Computed values

Crystal	Space group	System	Theory	Remark	Result	measured
Sn$_{2}$SiC	P-6m2, No. 187	-	r²SCAN	-	DOS within ~0.2 eV of E$_{F}$ 0.361 states/eV per atom; average Fermi velocity 3.824 10⁵ m/s	-
Sn$_{2}$SSe	Pmm2, No. 25	under uniaxial strain of -0.5% in the [010] direction	GGA-PBE	without LO-TO splitting	highest-frequency Γ mode without LO–TO splitting 119 1/cm	-
Ge$_{2}$Si	P3m1, No. 156	+1.5% biaxial strain parallel to (0001)	HSE06@PBE	-	calculated band gap E$_{g}$ 0.75 eV	-
Mn$_{2}$NiGaN	P4/mmm, No. 123	-	SevenNet-l3i5 (machine-learned potential)	without LO-TO splitting	highest-frequency Γ mode without LO–TO splitting 500 1/cm	-
LaMn$_{2}$Ge$_{2}$	I4/mmm, No. 139	-3% biaxial strain parallel to (001)	LDA	-	calculated band gap E$_{g}$ 0.00 eV	-
Mo2GeSi3	Aem2	-	PET-OMAD-S (machine-learned potential)	-	K$_{0}$ 194 GPa	-
SnGeSi$_{2}$O$_{8}$	Pmmm, No. 47	under uniaxial strain of +2.4% in the [010] direction	GGA-PBEsol	-	longest O–X distance (X = first-shell neighbor) 2.237 Å; avg. transverse strain ε$_{T}$ -0.176 %	-
bridgmanite (magnesium metasilicate)	Pnma, No. 62	-	LDA	doubtful	energy difference ΔE with respect to the Pbcn phase 87.65 meV per atom	-
GeSi3O8	Cmmm	+3.38% shear strain between [010] and [001]	GW (G0W0 from PBE)	-	calculated minimum direct band gap 6.603 eV	-
delafossite CuGaO2	R-3m	-	WC	doubtful	harmonic mean of the directional hole effective masses 1.039 m_0	-
TaNb$_{2}$VO$_{10}$	P-4, No. 81	-	GGA-PBEsol	-	calculated minimum direct band gap 2.170 eV	-
Sn$_{3}$Ge$_{3}$As$_{8}$	R-3m, No. 166	under an applied pressure of 2 GPa	r²SCAN	-	volume change -3.019 %	-
ordered In0.25Ga0.25Al0.5P	Pm	shear strain of +6.75% between the [001] and [100] directions	GGA-PBE	-	calculated minimum direct band gap 1.295 eV	-
RuPt	P4/mmm, No. 123	(001) plane strained biaxially by +1.6%, remaining dimensions unchanged	rSCAN	-	calculated band gap E$_{g}$ 0.00 eV	-
L12 Ni$_{3}$Ge	Pm-3m, No. 221	-	CHGNet 0.3.0 (machine-learned potential)	-	mean atomic volume 11.4 Å^3/atom	-
SnWO$_{5}$	Pm, No. 6	-	LAK	doubtful	electron effective mass 0.53 m_0	-
Hg3FeO3F3	P1	-	PBE+U	-	E$_{f}$ -1.32 eV atom⁻¹	-
GaAlN$_{2}$	P3m1, No. 156	-	r²SCAN	-	harmonic mean of the directional hole effective masses 0.702 m_0	-
VMoS$_{2}$Se$_{2}$	P3m1, No. 156	+0.75% biaxial strain parallel to (0001)	PBE+D3(BJ)	-	total magnetic moment per atom 0.13 μ_B/atom	-
mullite-type Bi$_{2}$Al$_{4}$O$_{9}$	-	+2% biaxial strain parallel to (001)	PET-OMAD-S (machine-learned potential)	-	strain energy E$_{s}$ 7.024 meV per atom; average in-plane normal stress (+ tensile, − compressive) 4.314 GPa	-
SnGe$_{3}$Si$_{2}$N$_{8}$	Pm, No. 6	-0.5% biaxial strain parallel to (010)	GGA-PBE	-	strain energy E$_{s}$ 0.856 meV per atom; average in-plane normal stress (+ tensile, − compressive) -1.949 GPa	-
CdZnSeTe	P3m1, No. 156	-	GGA-PBE	without LO-TO splitting	highest-frequency Γ mode without LO–TO splitting 191 1/cm	-
AlAs (aluminum arsenide)	-	under uniaxial strain of -1% in the [111] direction	GGA-PBE	without LO-TO splitting	highest-frequency Γ mode without LO–TO splitting 350 1/cm	unstrained AlAs (zinc blende, F-43m): highest zone-centre phonon = 363 cm⁻¹ (Raman)
Nb$_{2}$O$_{5}$ (niobium pentoxide)	Pmm2, No. 25	(010) plane strained biaxially by +1%, remaining dimensions unchanged	LDA	-	calculated minimum direct band gap 1.990 eV	unstrained Nb2O5 (orthorhombic T-phase, Pbam): band gap = 3.42 eV (powder, UV-vis spectroscopy)
ScAgSn	P-62m	-	r²SCAN	-	DOS within ~0.2 eV of E$_{F}$ 0.189 states/eV per atom	-
Hg11Ga4P4Cl16	C2/m	-	r2SCAN+D4	doubtful	harmonic mean of the directional hole effective masses 2.348 m_0	-
In$_{4}$GaP$_{3}$Sb$_{2}$	R3m, No. 160	(11-20) plane strained biaxially by -4.5%, remaining dimensions unchanged	GGA-PBEsol	-	calculated band gap E$_{g}$ 0.00 eV	-
Ba$_{2}$MgB$_{6}$O$_{12}$	R-3, No. 148	under an applied pressure of 1.5 GPa	GGA-PBE	-	volume change -2.566 %	-
Rh2Co3Al5	P-6m2	-	PET-OMat-S (machine-learned potential)	-	mean atomic volume 14.1 Å^3/atom	-
Cd$_{2}$PI	R3m, No. 160	under uniaxial strain of +2% in the [1-100] direction	LDA	-	strain energy E$_{s}$ 2.033 meV per atom; uniaxial normal stress (compression negative) 1.102 GPa	-
TiSSe	P-6m2, No. 187	lattice fixed to that of MoSSe	PBE+D3(BJ)	-	mean nearest-neighbor separation 2.444 Å; average nearest-neighbor distance at the 6-coordinate Ti site 2.459 Å	-
Ag$_{2}$In	P6$_{3}$/mmc, No. 194	under an applied pressure of 10 GPa	GGA-PBE	-	DOS within ~0.2 eV of E$_{F}$ 0.203 states/eV per atom	-